* cubic Heusler Mn3Ge: GGA-PBE (remark: doubtful) net magnetization 0.3 Bohr magnetons per atom [observed: Mn3Ge (D0_22, I4/mmm): saturation moment per atom 0.23 μB (298 K, composition Mn3.4Ge)]
* Zr2VWSe8 (zirconium vanadium tungsten selenide), sheet, +2.4% biaxial strain in its plane: GGA-PBE (remark: not the ground state; doubtful) net magnetization 0.2 Bohr magnetons per atom
* Sc-V-Zn compound ScVZn2 (space group #123), spins alternating (001) planes: GGA-PBEsol net magnetization 0.0 Bohr magnetons per atom
* ErGa2 (space group P6/mmm), +1% biaxial strain in the (10-10) plane, other dimensions held: SCAN net magnetization 1.0 Bohr magnetons per atom
* rhombohedral BiFeO3 (space group #161), at 6 GPa: WC net magnetization 0.0 Bohr magnetons per atom [observed: BiFeO3 (perovskite): saturation moment per atom 0.01 μB (in a saturating field, 5 K, weak ferromagnetism of canted antiferromagnet, epitaxial film, SQUID magnetometry)]
* NdMn2Si2 (space group I4/mmm), -1% uniaxial strain along [001]: GGA-PBEsol net magnetization 1.3 Bohr magnetons per atom [observed: unstrained NdMn2Si2 (ThCr2Si2 type, I4/mmm): saturation moment per atom 1.03 μB (powder, 4.2 K, at 20 kOe, Faraday method)]
* Ir-Co compound IrCo (space group #166): GGA-PBEsol (remark: doubtful) net magnetization 0.7 Bohr magnetons per atom
* FeBrCl (space group #129): optB86b-vdW net magnetization 1.3 Bohr magnetons per atom
* BaCo2As2 (barium cobalt arsenide) (space group #139), +1.5% biaxial strain in the (001) plane: GGA-PBE net magnetization 0.2 Bohr magnetons per atom
* awaruite (Ni3Fe), +2.4% biaxial strain in the (001) plane, other dimensions held: GGA-PBE net magnetization 1.2 Bohr magnetons per atom [observed: unstrained Ni3Fe (Pm-3m): saturation moment per atom 1.183 μB (magnetic induction)]
* MnCo3PbGa3 (space group R3): r²SCAN+rVV10 net magnetization 0.7 Bohr magnetons per atom
* Fe-Pd compound FePd (space group #221): r²SCAN (remark: not the ground state) net magnetization 1.8 Bohr magnetons per atom [observed: Fe0.5Pd0.5 (alloy, Fm-3m): saturation moment per atom 1.586 μB]
* Li3Mn5Ag4O12 (space group C2/m): PBE+U net magnetization 0.2 Bohr magnetons per atom
* NaCo5O3F5 (space group #8): GGA-PBE (remark: not the ground state) net magnetization 1.1 Bohr magnetons per atom
* trirutile Fe2TeO6, spins alternating (100) planes: GGA-PBEsol net magnetization 0.0 Bohr magnetons per atom
* FeCo (space group Imma): GGA-PBE net magnetization 2.2 Bohr magnetons per atom [observed: FeCo (CuZn type, Pm-3m): saturation moment per atom 2.35 μB (0 K, ordered state)]